InLiCs₂Cl₆ (space group #166), (0001) plane strained biaxially by +1.6%
functional: r2SCAN
unit cell dimension a: 7.454 Å
cell length c: 36.00 Å
density ρ: 3.453 g/cm^3
average nearest-neighbor distance: 2.777 Å
shortest center-to-vertex distance in the In coordination polyhedron: 2.527 Å
distance from indium to the furthest atom in its first coordination sphere: 2.539 Å
measured: unstrained InLiCs2Cl6 (R-3m): a = 7.318, c = 36.24 Å (diffraction)

TiO₂ (space group #141), in the unit cell of HfO₂
functional: LDA (VWN)
mh* (harmonic average over directions): 1.053 m_0
measured: unstrained TiO2 (anatase, I41/amd): hole mass = 0.8 m_e (298 K)